Simulation summary

## GaInP₂ (P3m1, no. 156)
GLLB-SC results
electron effective mass: 0.12 m0
experiment: GaInP2 (alloy, F-43m): electron mass = 0.092 m_e (film, optically detected cyclotron resonance)

## Al₁₀WNb (P312, no. 149)
r²SCAN results
volume: 15.5 Å³ per atom

## MnCoSi (Cm)
SevenNet-l3i5 (machine-learned potential) results
remark: not the ground state
formation energy per atom: -0.46 eV atom⁻¹

## Mn₃V₆TiZr₂ (Immm, no. 71), uniaxial [001] strain of +0.5%
PBEsol results
theoretical energy gap: 0.00 eV

## SnCdAg₂Te₄ (I4̄2m, no. 121), uniaxial [001] strain of +1%
M11 results
theoretical direct band gap: 4.507 eV
median optical transition energy: 8.506 eV

## Co4Cu3Pd (P-6m2)
OFR2 results
volume: 11.4 Å³ per atom

## Pb₂TiLiO₆ (R3, no. 146)
MS-B86bl results
theoretical energy gap: 0.00 eV

## C16 CuAl₂
r²SCAN results
volume: 14.4 Å³ per atom
experiment: volume = 14.96 Å³/atom (diffraction)

## Sn₃Ba₈GeP₈ (P1, no. 1)
r²SCAN results
remark: doubtful: it includes the strain energy of another functional's geometry
formation energy per atom: -1.00 eV atom⁻¹

## Ga₄AgPd₃Ca₂ (P4̄m2, no. 115), -0.5% isotropic strain within the (001) plane
PET-OMAD-S (machine-learned potential) results
strain energy: 0.130 meV atom⁻¹
average in-plane stress (tensile positive): -0.190 GPa

## ZrTiMo2S8 (P-6m2)
r2SCAN+D3(BJ) results
theoretical energy gap: 0.00 eV

## Ca₂Sr₂SiGe (Imma, no. 74), +1.5% isotropic strain within the (001) plane
HSE06 results
cell length a: 7.102 Å
unit-cell edge length b: 7.102 Å
c lattice constant: 15.35 Å
calculated density: 3.055 g/cm^3
mean nearest-neighbour distance: 3.074 Å
shortest Ge–neighbor distance in the first coordination shell: 3.057 Å

## Ca2Ni2O5 (P4/mmm)
MACE-MPA-0 (machine-learned potential) results
second-order elastic constant C44: 43.81 GPa
VRH Poisson's ratio: 0.367
longitudinal acoustic velocity (polycrystalline average): 6.059 km s⁻¹
polycrystalline shear wave velocity: 2.776 km s⁻¹
elastic Debye temperature θD: 408.3 K

## CoRhScSi₂ (C2, no. 5), uniaxial [100] strain of -0.5%
PET-OMat-S (machine-learned potential) results
volume: 14.7 Å³ per atom

## IrRhBaSi₂ (I4̄m2, no. 119)
PET-OMat-S (machine-learned potential) results
wavenumber of the lowest-lying optical phonon at the Brillouin zone centre (negative if imaginary): 85.91 1/cm

## Ca2CoO3 (Immm)
PET-OMat-S (machine-learned potential) results
remark: without LO-TO splitting
maximum zone-center phonon frequency (no LO-TO splitting): 708 1/cm

## cyclodecasulfur (S)
PBEsol+D3 results
theoretical direct band gap: 1.997 eV

## MgGeN₂ (R3̄m, no. 166), uniaxial [11̄00] strain of -0.5%
DD-r2SCANH results
theoretical energy gap: 4.42 eV
experiment: MgGeN2 (Pna21): band gap = 4.28 eV (film, optical transmittance)

## Ru4Cu2NiAl7 (C2/m)
PBEsol results
volume: 12.9 Å³ per atom

## NbTi₇S₈ (P6̄m2, no. 187)
SCAN results
remark: doubtful: it includes the strain energy of another functional's geometry
formation energy per atom: -1.60 eV atom⁻¹

## IrV₈ (I4/mmm, no. 139)
PET-OMat-S (machine-learned potential) results
volume: 13.5 Å³ per atom

## PdPt₂TeSe₅ (Cm, no. 8)
PBEsol results
volume: 20.5 Å³ per atom

## D03-ordered AlFe₃, uniaxial [110] strain of -0.75%
PBEsol results
volume: 11.3 Å³ per atom

## Zr3PtS6Se2 (P3m1), -1.5% biaxial strain in the (0001) plane
r2SCAN+rVV10 results
theoretical energy gap: 0.56 eV